DFT results

compound & space group & case & functional & remark & result & measured \\
\hline
Li$_{5}$PO$_{5}$ & C2/m & - & MACE-MPA-0 (machine-learned potential) & - & ΔH$_{f}$ -2.08 eV atom⁻¹ & - \\
Sr$_{2}$Cu$_{2}$CdO$_{2}$Se$_{2}$ & I4/mmm & in the Sr$_{2}$Cu$_{2}$ZnO$_{2}$Se$_{2}$ lattice & r²SCAN & - & density of states N(E) averaged over approximately E$_{F}$ ± 0.2 eV 0.017 states/eV per atom & - \\
ZrGa2-type TiAl$_{2}$ & - & biaxially strained by +1.5% in the (100) plane & r²SCAN & - & V/N 16.0 Å³ per atom & unstrained TiAl2 (Cmmm): volume 16.09 Å³/atom (diffraction) \\
Sn3Zn2CdS3Se3 & Cm & - & r²SCAN & doubtful & electron effective mass m* 1.06 mₑ & - \\
AgCu2Bi4 & R-3m & - & HSE06 & - & density of states N(E) averaged over approximately E$_{F}$ ± 0.2 eV 0.388 states/eV per atom & - \\
Cs$_{2}$NpI$_{6}$ & Fm$\bar{3}$m & - & MACE-MPA-0+D3(BJ) (machine-learned potential) & - & V/N 45.3 Å³ per atom & - \\
Zr$_{2}$TiSnS$_{8}$ & P$\bar{3}$m1 & - & HSE06 & - & calculated VBM–CBM gap 1.24 eV & - \\
CaVCrB$_{6}$ & Imm2 & biaxially strained by +0.8% in the (001) plane & HSE06 & - & V/N 9.4 Å³ per atom & - \\